Calculated properties

formula & space group & system & method & result & lab value \\
\hline
dicobalt boride & I4/mcm & - & LDA & DOS within ~0.4 eV of EF 1.019 states/eV per atom; spin polarization near EF -54.80 %; highest spin magnetic moment among all atomic sites 1.111 μB & ordered moment = 0.8 μB (tetragonal CuAl2-type, for Co) \\
Pd9TeY2 & P4/mmm & - & r2SCAN+SOC & DOS within ~0.4 eV of EF 0.477 states/eV per atom & - \\
AgAu3 & Cmmm & substitutional copper on the silver site, 1 in 8 & HSEsol & DOS within ~0.4 eV of EF 0.222 states/eV per atom & - \\
SSe3TaW & P-3m1 & - & HSE06+D3(BJ) & DOS within ~0.4 eV of EF 0.278 states/eV per atom & - \\